PET-MAD-S 1.6 (machine-learned potential) run on Ti2GaC (R-3m, #166) finished: ΔH_f = -0.87 eV per atom
optB88-vdW run on Fe3Ge (Fm-3m), +1.2% uniaxial strain along [111] finished: magnetization M = 1.29 μB/atom; vs measured: unstrained Fe3Ge (Fm-3m): saturation moment per atom 1.323 μB (saturation magnetisation)